Computed values

crystal	symmetry	system	theory	remark	result	lab value
Cs2NaI3	P-3m1	-	DFT (PBE)	-	volume 51 Å³/atom	-
lanthanum scandate	P-3m1	fixed LaYO3 cell	DFT (PBEsol)	-	lowest optical phonon at the zone centre (negative if imaginary) 26.76 cm⁻¹; mean electronic relative permittivity 5.050; long-wavelength refractive index (mean over directions) 2.247; birefringence (extraordinary less ordinary index) -0.055	LaScO3 (Pnma): refractive index = 2.11 (film, ellipsometry at 400 nm)
Sr2MoWO8	I-4	-	mBJ	doubtful	mean electron effective mass 6.29 m_e	-
Al5Ni	C2/m	(001)-plane biaxial strain: +4.5%, cell clamped out of plane	DFT (r2SCAN)	-	mean distance to the nearest neighbour 2.744 Å; shortest distance from Ni to its first shell of neighbours 2.741 Å; longest distance from Ni to its first shell of neighbours 2.879 Å	-
chromium dihydride	Fm-3m	-	DFT (PBE)	not the ground state	bulk modulus 158 GPa	-
B2 TiCo	Pm-3m	-2.25% uniaxial strain along [111]	AM05	doubtful	density of states within about 0.2 eV of the Fermi level 1.344 states/eV per atom; mean Fermi velocity 3.272 10⁵ m/s; energy relative to the unstrained cell 3.640 meV/atom; uniaxial stress, positive in tension -4.208 GPa	-
Al4CuIr	I422	-	DFT (PBE)	-	volume 15 Å³/atom	-
cubic HfO2	Fm-3m	-	DFT (PBE)	doubtful	elastic constant C11 555.5 GPa	-